How well do first-principles methods describe (VO)2F4·3H2O (C2/c)?

### Volume
| source | value | notes |
|---|---|---|
| r2SCAN+U+rVV10 | 9.2 Å³/atom | calculated |
| measured | 9.77 Å³/atom | 173 K, diffraction |